- BiSeBr (P63mc), +1.5% biaxial strain in the (0001) plane: DFT (LDA) (remark: without LO-TO splitting) highest-frequency Γ mode without LO–TO splitting 188 cm-1 [expt.: BiSeBr (Pnma): highest zone-centre phonon 180 cm⁻¹ (film, Raman)]
- Pb2HfOS3 (Immm): DD-r2SCANH computed bandgap 1.55 eV
- Pd2AuZn3 (P4/mmm), under 10 GPa: PET-MAD-S 1.6 (machine-learned potential) (remark: without LO-TO splitting) highest-frequency Γ mode without LO–TO splitting 228 cm-1
- CoGa2Se4 (I-42m), +1.5% biaxial strain in the (001) plane: HISS largest on-site spin moment 2.645 Bohr magnetons, strain energy 2.960 meV/atom, average in-plane stress (tensile positive) 1.303 GPa